La3CuSiS7 (P63): theory against experiment

Lattice constant a
- calculated, r²SCAN: 10.36 Å
- calculated, GGA-PBEsol: 10.22 Å
- lab: 10.31 Å (hexagonal)
- lab: 10.323 Å (single crystal, 100 K, single-crystal X-ray diffraction)

Lattice constant c
- calculated, r²SCAN: 5.85 Å
- calculated, GGA-PBEsol: 5.76 Å
- lab: 5.794 Å (La3CuSiS7 type)
- lab: 5.755 Å (hexagonal)
- lab: 5.799 Å (single crystal, 100 K, single-crystal X-ray diffraction)